[N12] Hf3AuN (space group R-3m), C substituting for N, 1 in 7: electronic density of states near the Fermi level (within about 0.4 eV) = 0.524 states/eV per atom
[r2SCAN+D3(BJ)-ATM] In3GaP4 (space group I-42m), (100) surface, 8.7 Å film: computed bandgap energy = 1.2 eV [expt.: In0.75Ga0.25P (P63mc): band gap = 1.6 eV (nanostructure, 10 K, photoluminescence assigned to band-to-band emission)]
[HSE06] tetragonal Cr2FeGaN (space group P4/mmm): maximum site-projected spin moment = 2.787 μ_B
[AM05] trigonal ZnAu11Ga9Sb9 (space group P31m): electronic density of states near the Fermi level (within about 0.4 eV) = 0.370 states/eV per atom
[MACE-MPA-0 (machine-learned potential)] CaMnNiP2 (space group I-4m2): formation energy from the elements = -0.8 eV atom⁻¹
[LDA] trigonal CaCu2As2 (space group P-3m1), (11-20) slab, 6.0-Å-thick slab (remark: doubtful: it includes the strain energy of another functional's geometry): surface formation energy = 0.9 J m⁻²
[r2SCAN] tetragonal Sr4BiTe2Br (space group I4/mmm), (100) slab, 16.4-Å-thick slab: electron affinity (EA) = 2.3 eV
[PBEsol] trigonal ordered Sr0.25Ca0.75Cu (space group P3m1), magnesium-on-calcium substitution (site 3 of 3), substituted fraction x = 1/12: electronic density of states near the Fermi level (within about 0.4 eV) = 0.605 states/eV per atom
[LDA] tetragonal PtAlO4 (space group I4_1md), neutral platinum vacancy defect, calculated in a cell of 24 atoms: electronic density of states near the Fermi level (within about 0.4 eV) = 0.659 states/eV per atom
[r2SCAN+SOC] In3Te (space group R-3m): electronic density of states near the Fermi level (within about 0.2 eV) = 0.384 states/eV per atom, mean carrier speed at the Fermi energy = 9.470 10⁵ m/s
[v2-sregTM] Be4SbAsN6 (space group Cm): electron effective mass m* = 0.40 m_0
[r2SCAN+D3(BJ)-ATM] monoclinic RbSnCl2I (space group P2_1/m): mean atomic volume = 36 Å3/atom
[PBEsol+SOC] monoclinic Ta2Nb2C5 (space group Cm): electronic density of states near the Fermi level (within about 0.4 eV) = 0.388 states/eV per atom
[r2SCAN] cubic MnFe2Ge (space group F-43m), (110) slab, 6.0-Å-thick slab (remark: doubtful): work function Φ = 4.5 eV
[PET-OMat-S (machine-learned potential)] tetragonal V3Cr (space group P4/mmm), (110) slab, 8.2-Å-thick slab: surface formation energy = 2.6 J m⁻²
[r2SCAN] cubic TiNi7 (space group Fm-3m): a-axis length = 7.058 Å